Computed values

crystal; space group; case; method; remark; result; observed
SrAgO₂; C2/m, #12; [001] axis strained uniaxially by +2.4%; r²SCAN+D3(BJ); -; volume 15.3 Å³ per atom; -
B2 nickel monoaluminide; -; +6.75% shear deformation between [001] and [110]; WC; -; "density of states within about 0.2 eV of the Fermi level 0.411 states/eV per atom; mean Fermi velocity 7.121 10⁵ m/s"; -
Cd₃Zn₂STe₄; Cm, #8; (010) plane strained biaxially by -2.4%; HISS; -; volume 29.2 Å³ per atom; -
C11b Cr₂Al; I4/mmm, #139; [100] axis strained uniaxially by +1%; r2SCAN meta-GGA; -; "density of states within about 0.2 eV of the Fermi level 0.790 states/eV per atom; mean Fermi velocity 2.963 10⁵ m/s; energy relative to the unstrained cell 1.172 meV/atom; uniaxial stress, positive in tension 2.967 GPa"; -
SrMnRuP₂; I4̄m2, #119; -; DFT (PBEsol); not the ground state; "density of states within about 0.2 eV of the Fermi level 0.763 states/eV per atom; spin polarisation near the Fermi level -49.79 %; largest spin moment on one atom 1.077 μB"; -
MnFeB₂; Amm2, #38; (001) plane strained biaxially by +1.5%; HISS; -; theoretical band gap 0.00 eV; -
RbTlS; P3m1, #156; -; PET-OMat-S (machine-learned potential); -; volume 36.5 Å³ per atom; -
Pt₂Au₃; R3̄m, #166; +2% (0001) biaxial strain, out-of-plane dimension fixed; optB86b-vdW; -; density of states within about 0.2 eV of the Fermi level 0.497 states/eV per atom; -
ordered GaTe₀.₅S₀.₅; P6₃mc, #186; (0001) plane strained biaxially by +0.8%; HSE06+D3; -; theoretical band gap 1.50 eV; -
Ag2PtCuAl2; C2; on the lattice of Ir2PtCuAl2; r2SCAN meta-GGA; -; "density of states within about 0.2 eV of the Fermi level 0.242 states/eV per atom; Drude plasma energy (mean over directions) 5.418 eV; resistivity times mean free path, ρλ (mean over directions) 14.09 10⁻¹⁶ Ω m²"; -
Zr₂TiAu; P4/mmm, #123; (100) plane strained biaxially by +0.8%; HSE06 hybrid DFT; without LO-TO splitting; highest zone-center phonon 237 cm⁻¹; -
cubic gallium antimonide; -; -; DFT-LDA; -; volume 28.2 Å³ per atom; -
Fe₄CoGa; P4/mmm, #123; -; DFT (PBEsol); -; "density of states within about 0.4 eV of the Fermi level 0.978 states/eV per atom; spin polarisation near the Fermi level -19.79 %; largest spin moment on one atom 2.594 μB"; -
Mg2CdZnTe4; Pmm2; +2.25% shear strain between [010] and [100]; TASK; -; theoretical band gap 2.89 eV; -
Sc2CuIn; P4/mmm; at 1 GPa; DFT-LDA; -; volume 18.2 Å³ per atom; -
Rb₂SnH₆; P3̄m1, #164; -; r2SCAN meta-GGA; -; lowest optical phonon at the zone centre (negative if imaginary) 69.50 cm⁻¹; -
LaAu₂Si₂; I4/mmm, #139; -; PET-MAD-S 1.6 (machine-learned potential); -; volume 19.5 Å³ per atom; volume 19.15 Å³/atom (diffraction)
AlSbAs₂; Cm, #8; -; HSE06 hybrid DFT; -; density of states within about 0.2 eV of the Fermi level 0.174 states/eV per atom; -
HfCuGaAl; Pmmm, #47; -; r2SCAN meta-GGA; -; phonon-limited resistivity at 300 K 12.8 μΩ cm; -
CsZnP; P6₃/mmc, #194; -; PET-OMat-S+D3(BJ) (machine-learned potential); -; lowest optical phonon at the zone centre (negative if imaginary) 35.53 cm⁻¹; -
FeB-type TiSi; Pnma; +0.8% biaxial strain in the (100) plane; DFT (PBEsol); without LO-TO splitting; highest zone-center phonon 456 cm⁻¹; -
Nb₃V₃AlSn; R3, #146; -; DFT (PBEsol); -; volume 15.9 Å³ per atom; -
LuH₂I; R3̄m, #166; -; MACE-MPA-0+D3(BJ) (machine-learned potential); -; "shear modulus (Hill average) 28.38 GPa; Young's modulus (Hill average) 69.21 GPa; elastic constant C11 129.7 GPa; elastic constant C12 29.13 GPa; elastic constant C13 5.03 GPa; elastic constant C33 63.06 GPa"; -
Ta₂Co; I4/mcm, #140; +2% (110) biaxial strain, out-of-plane dimension fixed; HSE06 hybrid DFT; -; "energy relative to the unstrained cell 18.34 meV/atom; mean in-plane stress, positive in tension 9.129 GPa"; -